| Formula | Space group | Case | experiment | Functional | Remark | Result |
|---|---|---|---|---|---|---|
| RuIr | P4/mmm, tetragonal | - | - | DFT-PBE | - | (ρλ)_ab 3.927 10⁻¹⁶ Ω m²; bulk resistivity × MFP, c direction 4.138 10⁻¹⁶ Ω m² |
| sphalerite ZnTe | - | - | a = 6.1 Å (300 K), density 5.65 g/cm³ | DFT-PBEsol | - | a-axis lattice constant 6.069 Å; theoretical density 5.736 g/cm3; mean NN distance 2.628 Å; shortest Zn nearest-neighbour distance 2.628 Å; distance from Zn to its farthest first-shell neighbor 2.628 Å |
| Hf₂N₂S | P3̄m1, trigonal | under an applied pressure of 9 GPa | - | DFT-PBEsol | - | a-axis lattice constant 3.508 Å; lattice parameter c 6.221 Å; theoretical density 10.45 g/cm3; mean NN distance 2.203 Å; shortest S nearest-neighbour distance 2.724 Å; distance from S to its farthest first-shell neighbor 3.038 Å |
| beta′-CuZn | - | - | volume 12.77 Å³/atom (diffraction) | DFT-PBEsol | - | volume per atom 12.3 Å³/atom |
| Janus SnSSe | - | - | - | PBE+D3(BJ) | - | volume per atom 24.0 Å³/atom |
| cubic GaAs | - | under an applied pressure of 4 GPa | GaAs (F-43m) at ambient pressure: shear modulus 46.6 GPa, Young's modulus 116 GPa, C11 118 GPa (293 K), C12 53.76 GPa (300 K), Poisson's ratio 0.25; GaAs (zincblende, F-43m) at ambient pressure: C44 59.4 GPa (single crystal, pure) | PET-OMAD-S (machine-learned potential) | - | Hill-averaged shear modulus GH 38.60 GPa; VRH-averaged elastic modulus E 100.3 GPa; elastic stiffness constant C11 115.9 GPa; elastic stiffness constant C12 66.65 GPa; elastic stiffness constant C44 52.16 GPa; Poisson's ratio from the Hill-averaged bulk and shear moduli 0.299 |
| RhCuAl | F4̄3m, cubic | - | - | DFT (LDA) | without LO-TO splitting | highest Γ-point phonon frequency 292 cm^-1 |
| L12 HfAl₃ | - | - | - | DFT (LDA) | - | volume per atom 16.3 Å³/atom |
| Ta₂VTiC₂ | P3m1, trigonal | - | - | revPBE | - | volume per atom 13.2 Å³/atom |
| zinc-blende SiGe | - | -1% isotropic strain within the (001) plane | - | DFT (LDA) | - | volume per atom 20.3 Å³/atom |
| Al₃Pb | Pm3̄m, cubic | - | - | DFT-PBEsol | - | maximum zone-centre vibrational frequency of the computational cell 206.7 cm^-1 |
| ScInN2 | R3m | +1.6% biaxial strain in the (0001) plane | - | DFT (LDA) | - | volume per atom 14.8 Å³/atom |
| TiSi₂C₃ | I4̄m2, tetragonal | +2% isotropic strain within the (001) plane | - | PBEsol on HSE06 bands with spin–orbit coupling | doubtful | electron mobility μe normal to the strain plane at 300 K 17.98 cm²/Vs; orientation-averaged mobility of holes at 300 K 243.5 cm²/Vs; average hole mobility in the strained plane at 300 K 212.5 cm²/Vs; μh (300 K, perpendicular to the strained plane) 305.6 cm²/Vs |
| NbSiC₂ | P4̄m2, tetragonal | - | - | DFT-PBEsol | - | Debye temperature (elastic) 460.8 K |
| TaWMoIr | F4̄3m, cubic | - | - | MACE-MPA-0 (machine-learned potential) | - | Hill-averaged shear modulus GH 40.84 GPa; VRH-averaged elastic modulus E 116.8 GPa; elastic stiffness constant C11 290.9 GPa; elastic stiffness constant C12 269.9 GPa; elastic stiffness constant C44 91.78 GPa; Poisson's ratio from the Hill-averaged bulk and shear moduli 0.430 |
| ZrSiC2 | P3m1 | - | - | DFT-PBE | - | harmonic average of the effective mass of holes over crystal directions 0.352 m_0 |
| NaZnGe | P4/nmm | - | - | DFT-r2SCAN | - | volume per atom 20.1 Å³/atom |
| WPtGe₂ | Fm3̄m, cubic | - | - | DFT-PBE | - | lowest q = 0 optical phonon frequency ν_opt (minus sign if imaginary) 122.1 cm^-1 |
| SrZn5 | P6/mmm | - | - | DFT-PBEsol | - | bulk modulus 66 GPa |
| Ba2NCl | R-3m | - | - | DFT-PBEsol | - | lowest q = 0 optical phonon frequency ν_opt (minus sign if imaginary) 66.40 cm^-1 |
| AlB₂N₂P | I4̄m2, tetragonal | under biaxial strain of +2.4% in the (001) plane, other dimensions fixed | - | DFT-PBE | - | conduction-band effective mass 0.38 m_0 |
| Na2O | Fm-3m | - | - | DFT-PBEsol | - | Hill-averaged shear modulus GH 31.84 GPa; VRH-averaged elastic modulus E 78.43 GPa; elastic stiffness constant C11 107.4 GPa; elastic stiffness constant C12 19.31 GPa; elastic stiffness constant C44 25.58 GPa; Poisson's ratio from the Hill-averaged bulk and shear moduli 0.231 |
| hexagonal diamond Sn | P6₃/mmc, hexagonal | - | Sn (I41/amd): volume 27.06 Å³/atom (298 K, diffraction) | GFN1-xTB (tight binding) | - | volume per atom 34.5 Å³/atom |
| Li₃As | P6₃/mmc, hexagonal | - | - | PBEsol+SOC | - | conduction-band effective mass 0.28 m_0 |